* C6Cl4O2 (P21/c), -1.5% biaxial strain in the (001) plane: GAM (remark: doubtful) electron effective mass 4.75 mₑ
* monoclinic Re1 Se4 V1 (Cm), at 2 gigapascals: HSE06+D3(BJ) computed band gap 0.00 eV
* IrCuZnGa (I-4m2), +2.4% biaxial strain in the (001) plane, other dimensions held: PET-OMat-S (machine-learned potential) total energy per atom referenced to zero strain 15.36 meV/atom, average in-plane normal stress (+ tensile, − compressive) 6.882 GPa
* Nb2CrAg (P4/mmm): AM05 mean density of states in a window of roughly ±0.2 eV centred on EF 1.095 states/eV per atom, mean carrier speed at the Fermi energy 2.487 10⁵ m/s
* tetragonal C1 I4 (I-42m): HSE06+D3 computed band gap 2.17 eV
* TiAl3-type Pd3In, -2% (001) biaxial strain: r²SCAN volume per atom 15.9 A^3/atom
* rhombohedral Al7 P4 Sb3 (R3), -3% (11-20) biaxial strain: TPSSh computed direct band gap 1.860 eV
* rhombohedral As1 B3 N2 (R32), -2.25% (0001) biaxial strain: optB88-vdW computed band gap 0.94 eV
* cubic Cr1 O3 (Pm-3m): optB86b-vdW+U (remark: not the ground state) magnetic moment per atom 0.17 Bohr magnetons per atom
* tetragonal Ni1 Pt12 Re3 (P4/mmm): r²SCAN density 20.50 g/cc, mean distance to the closest neighbouring atom 2.740 Å, length of lattice vector a 3.921 Å, unit-cell parameter c 15.59 Å, Ni-site bond length averaged over the 12 nearest neighbours 2.761 Å
* orthorhombic Hg3 S2 Te3 Zn2 (Imm2): TASK computed direct band gap 0.601 eV
* triclinic C2 Cl6 Cu1 O6 S2 (P-1): r2SCAN+D3(BJ) heat of formation -0.71 eV atom⁻¹
* trigonal Mn1 Se1 (P-3m1), -2% (0001) biaxial strain: rev-vdW-DF2 volume per atom 21.9 A^3/atom; vs lab value: unstrained Mn1 Se1 (P63mc): volume = 24.70 Å³/atom (diffraction)
* hexagonal As1 Au1 Sr1 (P-6m2), -2.4% (0001) biaxial strain: r²SCAN (0001) out-of-plane strain 1.501 %
* rhombohedral As2 Fe3 Hf1 Ti1 (R3m): PBEsol volume per atom 13.3 A^3/atom
* tetragonal Cr8 Os1 (I4/mmm): PBEsol volume per atom 11.5 A^3/atom
* tetragonal Au2 Fe3 (P4/mmm): SCAN+rVV10 mean density of states in a window of roughly ±0.2 eV centred on EF 0.681 states/eV per atom, degree of spin polarisation around EF -57.81 %, maximum local spin moment 3.165 Bohr magnetons
* rhombohedral Pb4 Si3 (R3m), same cell size and shape as Sn4Si3: PBEsol mean density of states in a window of roughly ±0.4 eV centred on EF 0.275 states/eV per atom
* tetragonal Pd1 Ru3 Sc4 (I4/mmm): GAM heat of formation -0.52 eV atom⁻¹
* tetragonal Lu2 O1 Sn1 (P4/nmm), +3% axial strain in the [110] direction: r²SCAN average Poisson strain -0.440 %
* tetragonal Cu12 Fe1 In3 (P4/mmm): PBEsol volume per atom 13.1 A^3/atom
* monoclinic As1 La3 S3 (P21/m), -1.6% axial strain in the [001] direction: TASK computed direct band gap 1.133 eV
* cubic Ca1 Ge1 Se2 (Fd-3m): PBEsol volume per atom 23.8 A^3/atom
* TiO (Fm-3m): LDA (remark: doubtful: it includes the strain energy of another functional's geometry) ΔE relative to P-62m 245.4 meV/atom